Simulation summary

Experimentally, ErPt2 (Fd-3m) has a formation enthalpy of -323.3 kJ/mol (powder, direct synthesis calorimetry).
Task: estimate the LDA result for ErPt2 Laves phase.
Answer: heat of formation -1.15 eV/atom

In the lab, Pb2VO2(SeO3)2Cl (P21) shows a volume of 15.75 Å³/atom (293 K, diffraction).
Task: estimate the r²SCAN0 result for Pb2VO2(SeO3)2Cl (P2_1, no. 4).
Answer: average volume per atom 15.7 A^3/atom

Experimentally, SmFeO3 (Pnma) has a saturation moment per atom of 0.0082 μB (orthoferrite, in a saturating field, weak ferromagnetic moment of canted antiferromagnet).
Q: What does BLYP give for orthoferrite SmFeO3 (Pnma, no. 62) (remark: in its own antiferromagnetic order; 4f moments left out)?
A: The net magnetic moment μ is 0.00 μB per atom.

Measurements on MoSi2 (I4/mmm) find a volume of 13.42 Å³/atom (diffraction).
Q: What does MACE-MPA-0 (a learned potential that was trained on PBE), at its own relaxed structure and not DFT's give for alpha-MoSi2?
A: The average volume per atom is 13.6 A^3/atom.

Task: estimate the revTPSS result for Tl2TeBr6 (P4/mnc, no. 128).
Answer: heat of formation -0.61 eV/atom

In the lab, Ni3V2O8 (Cmce) shows a = 5.934, b = 11.383, c = 8.238 Å (299 K, diffraction, on the paper's own axes).
Q: What does vdW-DF3-opt2 give for kagome-staircase Ni3V2O8?
A: The lattice constant a is 5.860 Å, the length of lattice vector b is 11.379 Å and the c is 8.171 Å.

As measured, KH (Fm-3m) has a volume of 23.15 Å³/atom (diffraction).
Task: estimate the AM05 result for rocksalt KH.
Answer: average volume per atom 23.0 A^3/atom

Measurements on La2Ti2O7 (P21) find a = 7.809, b = 5.546, c = 13.014 Å (powder diffraction, on the paper's own axes).
Task: estimate the r²SCAN+rVV10 result for La2Ti2O7 (P21).
Answer: lattice constant a 7.782 Å, length of lattice vector b 5.540 Å, c 12.992 Å and angle between the a and c axes 98.63 degrees

Q: What does r²SCAN+D3 give for Ti2InC (P63/mmc)?
A: The c33 is 280 GPa, the c44 is 98.7 GPa and the c66 is 122 GPa.

When Li2IrO3 (C2/m) is measured, a = 5.175, b = 8.936, c = 5.119 Å (single crystal, 295 K, single-crystal X-ray diffraction, on the paper's own axes).
Q: What does revPBE+D3 give for α-Li2IrO3 (C2/m, no. 12)?
A: The lattice constant a is 4.938 Å, the length of lattice vector b is 8.934 Å, the c is 5.057 Å and the angle between the a and c axes is 108.78 degrees.

Task: estimate the revPBE+D3 result for C14 HfMn2.
Answer: m_spin(Hf) 0.10 Bohr magnetons and m_spin(Mn) 1.03 Bohr magnetons

Experiment gives Sn (Fd-3m) a C44 of 36 GPa (gray tin (α), single crystal).
Q: What does optB86b-vdW give for gray tin (Sn)?
A: The c33 is 57.9 GPa, the c44 is 26.2 GPa and the c66 is 26.2 GPa.

As measured, Bi6Cu3S10I (Pnma) has a = 17.476, b = 4.008, c = 27.391 Å (296 K, diffraction, on the paper's own axes).
Q: What does LDA give for Bi6Cu3S10I (Pnma, no. 62)?
A: The lattice constant a is 17.076 Å, the length of lattice vector b is 3.926 Å and the c is 26.811 Å.

When Zn3In2S6 (P3m1) is measured, a = 3.87, c = 18.9 Å (X-ray diffraction).
Task: estimate the vdW-DF3-opt2 result for Zn3In2S6 (P3m1, no. 156).
Answer: lattice constant a 3.872 Å and c 18.278 Å

Experiment gives K2EuSiSe5 (P21/c) a band gap of 2.0 eV (monoclinic).
Task: estimate the LC-ωPBE result for K2EuSiSe5 (P21/c) (on the r2SCAN+rVV10 structure).
Answer: calculated VBM–CBM gap 6.91 eV

In experiments on LiGaSe2 (Pna21), the volume is 22.98 Å³/atom (diffraction).
Task: estimate the vdW-DF2 result for beta-NaFeO2-type LiGaSe2.
Answer: average volume per atom 25.5 A^3/atom

In experiments on CoPdO2 (R-3m), the bulk modulus is 224 GPa (delafossite, 3rd-order Birch-Murnaghan fit, high-pressure XRD).
Q: What does revPBE+D3 give for delafossite CoPdO2?
A: The bulk modulus K is 213 GPa.

As measured, Nd2Zr2O7 (Fd-3m) has a volume of 13.86 Å³/atom (diffraction).
Q: What does PBEsol give for Nd2Zr2O7 (Fd-3m)?
A: The average volume per atom is 13.7 A^3/atom.

Q: What does revTPSS give for InAlP2 (I-42d)?
A: The lattice constant a is 5.690 Å and the c is 11.327 Å.

Task: estimate the r²SCAN0 result for ZnGa2O4 spinel.
Answer: average volume per atom 10.1 A^3/atom

In experiments on K2SO4 (Pnma), the shear modulus is 17.4 GPa, the Young's modulus is 44.1 GPa and the Poisson's ratio is 0.27.
Q: What does rev-vdW-DF2 give for arcanite (K2SO4)?
A: The polycrystalline shear modulus G is 18.7 GPa, the tensile modulus (isotropic) is 47.4 GPa, the isotropic Poisson ratio ν is 0.267, the c11 is 64.6 GPa, the c12 is 22.3 GPa and the c13 is 20.8 GPa.

Task: estimate the r²SCAN0 result for Cs2CuCl4 (Pnma, no. 62).
Answer: heat of formation -1.75 eV/atom

In the lab, CdCr2S4 (Fd-3m) shows an electronic permittivity of 7.84 (295 K, infrared reflectance).
Q: What does PBE give for spinel CdCr2S4 (Fd-3m)?
A: The ion-clamped dielectric constant is 10.2.

When PtSb2 (Pa-3) is measured, the volume is 22.28 Å³/atom (diffraction).
Task: estimate the revPBE result for geversite (PtSb2).
Answer: average volume per atom 23.8 A^3/atom